Simulation summary

NaScW2O8 in No. 164, on the lattice of NaAlW2O8 by DD-r2SCANH → theoretical electronic band gap 7.15 eV
RbKC2O2 in No. 63, +3% uniaxial strain along [010], other dimensions held by r2SCAN meta-GGA → E_strained − E_unstrained 3.513 meV atom⁻¹, uniaxial normal stress (compression negative) 2.284 GPa
Ti2Nb2MoNi in No. 99, +3% biaxial strain in the (110) plane by SevenNet-l3i5 (machine-learned potential) → volume per atom 16.3 Å³/atom
Nb2MnAu9 in No. 123 by DFT (PBEsol) (remark: doubtful) → magnetic moment 0.61 Bohr magnetons per atom
Nb2MoSe6 in No. 12 by HSE06+D3(BJ) → E_form -0.82 eV atom⁻¹
Y2NiIn in No. 11 by OFR2 → density of states within about 0.2 eV of the Fermi energy 0.567 states/eV per atom
C18H10Cl2 in No. 2, at 2 GPa by r2SCAN+D3(BJ) → volume per atom 9.3 Å³/atom; vs lab value: C18H10Cl2 (P-1) at ambient pressure: volume = 10.80 Å³/atom (293 K, diffraction)
double perovskite Ba2ZnMoO6 by r2SCAN+rVV10 → volume per atom 13.2 Å³/atom
Hf3P4 in No. 12 by PET-MAD-S 1.6 (machine-learned potential) → bulk modulus B_0 82 GPa
Ti2SnSe6 in P-31m, +2.4% shear strain between [11-20] and [1-100] by r2SCAN+D3(BJ) → mean nearest-neighbour distance 2.576 Å, distance from tin to the closest atom in its first coordination shell 2.673 Å, longest center-to-vertex distance in the Sn coordination polyhedron 2.713 Å
TiFe2Zn in No. 123 by r2SCAN+rVV10 (remark: doubtful) → density of states within about 0.2 eV of the Fermi energy 0.664 states/eV per atom, average band velocity magnitude at E_F 2.844 10⁵ m/s, spin polarization near the Fermi level -58.34 %, largest atomic spin magnetic moment 2.392 μ_B
Pb3Cd2S5 in I4/mmm, +1.5% biaxial strain in the (100) plane, other dimensions held by DFT (PBEsol) → orientationally averaged effective hole mass (harmonic average) 0.236 mₑ, E_strained − E_unstrained 4.801 meV atom⁻¹, ⟨σ_∥⟩ (tension positive) 2.104 GPa